formula & space group & system & theory & remark & result & observed \\
\hline
NbSe2 & R-3m & - & v2-sregTM & - & density of states within about 0.4 eV of the Fermi energy 0.547 states/eV per atom & - \\
Ba2MgAs2 & Cmc21 & - & PBEsol & - & directionally averaged hole effective mass (harmonic mean) 0.378 m₀ & - \\
tetragonal BaAu$_2$B$_2$ & I4/mmm & - & HSE06 & - & computed E$_g$ 0.00 eV & - \\
tetragonal CuScSiTe$_4$ & I$\bar{4}$ & - & LDA & - & E$_f$ -0.32 eV per atom & - \\
ZnIn4Sb4S & R3m & - & HSE06 & - & computed minimum direct energy gap 0.262 eV & - \\
tetragonal Ag$_2$Al & I4/mmm & - & EAM (force field) & doubtful: it relaxed to a cell whose proportions differ from the given one's by over 8%; without LO-TO splitting & highest phonon wavenumber at q = 0 (without LO–TO splitting) 232 cm^-1 & - \\
orthorhombic TiWCoCu & Pmmm & [001] axis strained uniaxially by +1% & r2SCAN & - & lattice parameter a 3.535 Å; unit cell dimension b 3.758 Å; c lattice constant 3.972 Å; volumetric mass density 11.15 g/cm^3; average distance from each atom to its closest neighbor 2.579 Å; shortest Ti–X distance (X in the first shell) 2.579 Å & - \\
orthorhombic BaCaCdSb$_2$ & Cmc2$_1$ & - & mBEEF & - & directionally averaged hole effective mass (harmonic mean) 0.257 m₀ & - \\
beta-Ga2O3 & C2/m & -1.5% biaxial strain in the (010) plane & PBEsol & - & average volume per atom 10.3 A^3/atom & unstrained Ga2O3 (C2/m): volume = 10.44 Å³/atom (273 K, diffraction) \\
cubic B$_4$As$_3$P & P$\bar{4}$3m & - & HSE06 & - & computed E$_g$ 1.87 eV & - \\
rhombohedral Sr$_2$PtAl & R3m & - & r2SCAN & - & wavenumber of the lowest-lying optical phonon at the Brillouin zone centre (negative if imaginary) 67.50 cm^-1 & - \\
cubic ScIr$_2$Ga & Fm$\bar{3}$m & ε$_{biax}$ = -1% in the (110) plane & SevenNet-l3i5 (machine-learned potential) & - & wavenumber of the lowest-lying optical phonon at the Brillouin zone centre (negative if imaginary) 107.2 cm^-1 & - \\